Zn2HfSnN4 (Pc) / HSEsol / calculated VBM–CBM gap: 2.32 eV
ordered TiTa0.5Nb0.5N2 (P2/m), at 4 gigapascals / PBEsol / calculated VBM–CBM gap: 0.00 eV
iron dichloride (FeCl2) (Pnn2) / optB88-vdW / calculated VBM–CBM gap: 0.00 eV
molybdenum sulfoselenide (MoSeS) (C2/m), (100) in-plane biaxial strain of +2% / LDA / calculated VBM–CBM gap: 0.63 eV [experiment: MoSeS (P3m1): band gap 1.96 eV (film, 1 layer, 13 K, scanning tunnelling spectroscopy)]
Ga2B2N3P (Amm2) / HSE06@PBE / calculated VBM–CBM gap: 1.54 eV
Ga3PAs2 (I-4m2) / GW (G0W0 from PBE) / calculated VBM–CBM gap: 1.75 eV
AsTe (Fm-3m), (001) in-plane biaxial strain of +1%, no out-of-plane cell relaxation / revTPSS / calculated VBM–CBM gap: 0.00 eV
ordered Mg0.5Cd0.5S (P3m1) / LDA / calculated VBM–CBM gap: 1.74 eV
TiPS3 (R-3) / r2SCAN / calculated VBM–CBM gap: 0.00 eV
thortveitite-type magnesium diarsenate (C2/m), (001) in-plane biaxial strain of +1% / PBE / calculated VBM–CBM gap: 3.00 eV
GaAl2P3 (I-4m2) / HSE06@PBE / calculated VBM–CBM gap: 2.27 eV
SnGeSb2Te5 (P1) / PBE / calculated VBM–CBM gap: 0.00 eV
Ti2CoAl3 (P4mm), at 7.5 gigapascals / PBEsol / calculated VBM–CBM gap: 0.00 eV
W4Ti (R-3m) / PBEsol / calculated VBM–CBM gap: 0.00 eV
ordered In0.5Ga0.5S (P-6m2), at 0.5 gigapascals / r2SCAN+D3(BJ)-ATM / calculated VBM–CBM gap: 1.55 eV
zinc blende ZnSe / HSE06@PBE / calculated VBM–CBM gap: 2.36 eV [experiment: band gap 2.58 eV (298 K, direct)]
diamond cubic Si (Fd-3m) / WC / calculated VBM–CBM gap: 0.50 eV [experiment: band gap 1.1 eV (diamond cubic)]
InGa2AlO6 (R3), +0.5% uniaxial strain along [0001] / PBEsol / calculated VBM–CBM gap: 2.63 eV
Mn2NiCd (P4/mmm), using the Mn2NiAg cell parameters / LDA / calculated VBM–CBM gap: 0.00 eV
Mg4SnGe (P4/mmm) / PBE0 / calculated VBM–CBM gap: 0.99 eV
1T-hafnium(IV) sulfide (P-3m1) / GW (G0W0 from PBE) / calculated VBM–CBM gap: 1.71 eV [experiment: band gap 2.0 eV (indirect)]
LuCu2Li (Fm-3m), using the LuCu2In cell parameters / revPBE / calculated VBM–CBM gap: 0.00 eV
ordered In0.375Al0.625N (P3m1), uniaxially strained by +3% along [0001] / PBEsol / calculated VBM–CBM gap: 0.19 eV
magnesium monoxide (MgO) (P4/mmm) / LDA / calculated VBM–CBM gap: 1.70 eV [experiment: MgO (Fm-3m): band gap 8.0 eV (probably optical gap)]
HfMoN2 (P-6m2), (0001) in-plane biaxial strain of +2% / r2SCAN / calculated VBM–CBM gap: 0.00 eV
NaNO2 (Imm2), -2.4% biaxial strain in the (100) plane / LDA / calculated VBM–CBM gap: 2.30 eV [experiment: unstrained NaNO2 (Imm2): optical gap 3.14 eV (293.15 K, optical absorption edge)]
Sc2Zn2CP2 (P-6m2), -1.2% biaxial strain in the (0001) plane / PW91 / calculated VBM–CBM gap: 0.00 eV
Al2GaP2As (Imm2) / PBE / calculated VBM–CBM gap: 1.50 eV
AlBNAs (R3m), (0001) in-plane biaxial strain of -1.5% / r2SCAN / calculated VBM–CBM gap: 0.36 eV
Pd4Co2Si3 (Amm2), spins ferromagnetic / PBEsol / calculated VBM–CBM gap: 0.00 eV
K2ZnZrS4 (F-43m) / PBEsol / calculated VBM–CBM gap: 1.69 eV
Tl2SnSe3 (P-1), using the K2SnSe3 cell parameters / HSE06@PBE / calculated VBM–CBM gap: 1.58 eV [experiment: unstrained Tl2SnSe3 (Pnma): band gap 1.3 eV]